SnCuNi₂ (space group No. 160) was studied in LDA (VWN), where its density of states within about 0.2 eV of the Fermi level equals 0.485 states/eV per atom.
Within DFT-r2SCAN, Ge2STe (space group Cm) (-1% biaxial strain in the (001) plane) is found to have a strain normal to the (001) plane of 0.804 %.
Within HSE06@PBE, a sheet of Hf2S3Se (+3% uniaxial strain in its plane, at right angles to a shortest lattice vector) is found to have a theoretical band gap of 1.86 eV.
HT-lithium cobalt oxide was studied in DFT-PBE, where its volume equals 8.2 Å³ per atom. In experiments on it, the volume is 8.04 Å³/atom (298 K, diffraction).
Within WC, ZnMg₅S₆ (space group No. 12) is found to have a mean electron mass of 0.37 electron masses.
Within DFT-r2SCAN, K6Si2O7 (space group P21/c) is found to have a theoretical band gap of 4.26 eV.
Within optB88-vdW, GaInSeTe (space group No. 187) (remark: doubtful) is found to have an elastic constant C44 of 8.53 GPa and a Poisson's ratio (Hill average) of 0.274.
C₃Si (space group No. 115) was studied in DFT (LDA), where its volume equals 7.9 Å³ per atom.
cubic perovskite rubidium nickel fluoride was studied in DFT-PBE, where its transverse speed of sound in a polycrystal equals 2.884 km/s and its elastic Debye temperature equals 396.3 K. Measurements on RbNiF3 (P63/mmc) find a Debye temperature of 325 K (single crystal, calorimetric, low temperature, lattice part after subtracting calculated spin-wave specific heat, ac calorimetry).
Within HSEsol, SnY₂SiO₇ (space group No. 8) is found to have a theoretical smallest direct gap of 5.565 eV.
HfTiS4 (space group P-4m2) (at 8 GPa) was studied in PET-MAD-S 1.6 (machine-learned potential), where its volume equals 18.2 Å³ per atom.
α-cesium chloride (under biaxial strain of +1.5% in the (111) plane) was studied in B3PW91, where its theoretical smallest direct gap equals 7.013 eV. As measured, unstrained CsCl (Pm-3m) has a band gap of 8.3 eV.
Within DFT-PBE, ScInGa2O6 (space group R3) (+0.75% biaxial strain in the (0001) plane) is found to have a mean electron mass of 0.30 electron masses.
Within DFT-r2SCAN, hcp technetium (space group No. 194) (uniaxially strained by +2.4% along [1-100], zero transverse strain) is found to have a density of states within about 0.2 eV of the Fermi level of 1.002 states/eV per atom, a mean Fermi velocity of 4.934 10⁵ m/s and a uniaxial stress, positive in tension of 11.22 GPa.
BiInCu₃Pd (space group No. 187) (at a pressure of 4 GPa) was studied in DFT-r2SCAN, where its lattice constant a equals 4.537 Å, its lattice constant c equals 5.532 Å, its density equals 10.45 g/cm³, its mean distance to the nearest neighbour equals 2.594 Å, its shortest distance from Bi to its first shell of neighbours equals 2.619 Å and its longest distance from Bi to its first shell of neighbours equals 3.016 Å.
Within DFT-r2SCAN, Pd6GeSi2 (space group P-6) (at 3 GPa) is found to have a theoretical band gap of 0.00 eV.
AlNiCoIr (space group No. 216) was studied in DFT-PBE, where its net moment equals 0.55 μB per atom.
Ru₂LaKO₆ (space group No. 38) (under biaxial strain of +2.4% in the (001) plane) was studied in DFT-PBEsol, where its lowest optical phonon at the zone centre (negative if imaginary) equals 102.3 cm⁻¹.
Within DFT-PBEsol, copper is found to have an elastic constant C44 of 92.64 GPa, a Poisson's ratio (Hill average) of 0.341, a longitudinal speed of sound in a polycrystal of 5.130 km/s, a transverse speed of sound in a polycrystal of 2.522 km/s and an elastic Debye temperature of 375.2 K. Measurements on it find a C44 of 75 GPa (cubic, single crystal, 298 K), a Poisson's ratio of 0.36 (commercially pure), a longitudinal speed of sound of 5 km/s (298 K), a transverse speed of sound of 2.26 km/s (293 K, isotropic solid) and a Debye temperature of 315 K (3-layer polytype, calorimetric, Debye curve matched to heat capacity at half of 3R).
Ru2RhPt (space group P3m1) (-3.6% uniaxial strain along [1-100], other dimensions held) was studied in DFT-PBE, where its theoretical band gap equals 0.00 eV.
Within DFT-r2SCAN, HfZnNa₂O₄ (space group No. 12) ([010]–[100] shear strain: +3.6%) (remark: without LO-TO splitting) is found to have a top optical phonon of 621 cm⁻¹.
ZnMgO₂ (space group No. 65) (under biaxial strain of -0.8% in the (001) plane) was studied in DFT-PBE, where its lowest optical phonon at the zone centre (negative if imaginary) equals 70.18 cm⁻¹.
Within rev-vdW-DF2, LuH2 (space group Fm-3m) (on the lattice of LaH2) is found to have a bulk modulus of 15 GPa.
BaC2 (space group I4/mmm) (on the lattice of CaC2) was studied in DFT-PBEsol (remark: doubtful), where its density of states within about 0.2 eV of the Fermi level equals 0.368 states/eV per atom.